Simulation summary

r2SCAN+D3(BJ) run on Mo3SnS7Te [P3m1, no. 156], -0.5% uniaxial strain along [1-100] (remark: without LO-TO splitting) finished: highest optical phonon frequency at Γ = 449 1/cm
DFT (PBEsol) run on Cs2TlIrCl6 [Fm-3m] (remark: without LO-TO splitting) finished: highest optical phonon frequency at Γ = 334 1/cm
r2SCAN meta-GGA run on half-Heusler HfPtGe [F-43m, no. 216], at 15 GPa (remark: without LO-TO splitting) finished: highest optical phonon frequency at Γ = 211 1/cm
HSE06 hybrid DFT run on B19 TiPt [Pmma, no. 51], +3.38% shear strain between [100] and [010] (remark: without LO-TO splitting) finished: highest optical phonon frequency at Γ = 262 1/cm
PET-OMAD-S (machine-learned potential) run on Zr2TaNbO8F2 [P2, no. 3], +1.5% biaxial strain in the (001) plane (remark: without LO-TO splitting) finished: highest optical phonon frequency at Γ = 881 1/cm
r2SCAN+D3(BJ)-ATM run on Cs2MgI2Cl2 [I4/mmm, no. 139] (remark: without LO-TO splitting) finished: highest optical phonon frequency at Γ = 219 1/cm
SevenNet-l3i5 (machine-learned potential) run on ScTiPt2 [Pmma] (remark: without LO-TO splitting) finished: highest optical phonon frequency at Γ = 285 1/cm
PET-OMAD-S (machine-learned potential) run on TaMo3Au2 [Amm2, no. 38] (remark: without LO-TO splitting) finished: highest optical phonon frequency at Γ = 230 1/cm
PET-OMat-S (machine-learned potential) run on AgCd2InSe4 [Cm] (remark: without LO-TO splitting) finished: highest optical phonon frequency at Γ = 201 1/cm
HSE06 hybrid DFT run on Mg3STe2 [P-3m1, no. 164], -1% biaxial strain in the (10-10) plane (remark: without LO-TO splitting) finished: highest optical phonon frequency at Γ = 312 1/cm
PET-OMat-S (machine-learned potential) run on GaAlN2 [P4/mmm, no. 123], at 3 GPa (remark: without LO-TO splitting) finished: highest optical phonon frequency at Γ = 640 1/cm
r2SCAN meta-GGA run on SiGe [Imm2, no. 44], -2.4% biaxial strain in the (001) plane (remark: without LO-TO splitting) finished: highest optical phonon frequency at Γ = 489 1/cm [measured: Si0.5Ge0.5 (diamond-type random alloy, Fd-3m): highest zone-centre phonon = 490 cm⁻¹ (film, 300 K, Raman scattering)]